Q: What does r2SCAN give for RbCaH3 (Pm-3m)?
A: The cell volume per atom is 18.4 Å^3/atom.
Experiment gives it a volume of 18.80 Å³/atom (diffraction).

Task: estimate the r2SCAN result for Na3NpO4(OH)2 (Fdd2).
Answer: cell volume per atom 12.7 Å^3/atom
As measured, Na3NpO4(OH)2 (Fdd2) has a volume of 12.71 Å³/atom (100 K, diffraction).

Task: estimate the r2SCAN result for Nd4O4Se3 (Amm2).
Answer: cell volume per atom 20.1 Å^3/atom
As measured, it has a volume of 19.66 Å³/atom (293 K, diffraction).

Task: estimate the r2SCAN result for Lu2Ti2O7 (C2/m).
Answer: cell volume per atom 14.2 Å^3/atom

Task: estimate the r2SCAN result for FeCr2S4 (C2/m).
Answer: cell volume per atom 16.9 Å^3/atom
Experiment gives FeCr2S4 (Fd-3m) a volume of 17.85 Å³/atom (diffraction).

Q: What does r2SCAN give for Ti3Nb2C4 (C2/m)?
A: The cell volume per atom is 11.7 Å^3/atom.

Task: estimate the r2SCAN+rVV10 result for lucabindiite (KAs4O6Cl).
Answer: cell volume per atom 17.3 Å^3/atom
In the lab, it shows a volume of 17.68 Å³/atom (diffraction).

Q: What does r2SCAN give for Ca2Cu3O5 (Cmmm)?
A: The cell volume per atom is 11.7 Å^3/atom.

Q: What does r2SCAN+rVV10 give for Mg(AsF6)2 (P-1)?
A: The cell volume per atom is 11.7 Å^3/atom.

Task: estimate the r2SCAN result for La3Ni2B2N3 (I4/mmm).
Answer: cell volume per atom 14.1 Å^3/atom
In the lab, La3Ni2B2N3 (I4/mmm) shows a volume of 14.38 Å³/atom (diffraction).

Q: What does r2SCAN give for Ca2YBiO6 (R3)?
A: The cell volume per atom is 14.3 Å^3/atom.

Task: estimate the r2SCAN result for ZrGe2O6 (P-31m).
Answer: cell volume per atom 10.4 Å^3/atom

Q: What does r2SCAN give for Sr3RuO6 (P1)?
A: The cell volume per atom is 14.0 Å^3/atom.

Q: What does r2SCAN+rVV10 give for PdGeS3 (C2/m)?
A: The cell volume per atom is 21.4 Å^3/atom.

Task: estimate the r2SCAN result for layered double perovskite BaLaCo2O6.
Answer: cell volume per atom 11.6 Å^3/atom

Task: estimate the r2SCAN result for Li3Al(BO3)2 (P-1).
Answer: cell volume per atom 9.5 Å^3/atom
In the lab, it shows a volume of 9.58 Å³/atom (diffraction).

Task: estimate the r2SCAN result for Ti6C3N2 (C2/m).
Answer: cell volume per atom 10.8 Å^3/atom

Q: What does r2SCAN give for zircon-type LuPO4 (I41/amd)?
A: The cell volume per atom is 11.5 Å^3/atom.
Measurements on it find a volume of 11.44 Å³/atom (298 K, diffraction).

Q: What does r2SCAN give for SrCa(O2)2 (C2/m)?
A: The cell volume per atom is 13.7 Å^3/atom.

Q: What does r2SCAN give for Ca3Pd4Ge4 (Immm)?
A: The cell volume per atom is 20.4 Å^3/atom.

Task: estimate the r2SCAN result for BaFe2As2 (I4/mmm).
Answer: cell volume per atom 21.5 Å^3/atom
As measured, it has a volume of 20.43 Å³/atom (293 K, diffraction).

Task: estimate the r2SCAN+rVV10 result for Ba2ZnZrS5 (Cmc2_1).
Answer: cell volume per atom 24.7 Å^3/atom

Q: What does r2SCAN give for WO3 (Pbcm)?
A: The cell volume per atom is 14.0 Å^3/atom.
When WO3 (P21/c) is measured, the volume is 13.24 Å³/atom (diffraction).

Q: What does r2SCAN+U give for Ba2FeReO6 (I4/mmm)?
A: The cell volume per atom is 13.4 Å^3/atom.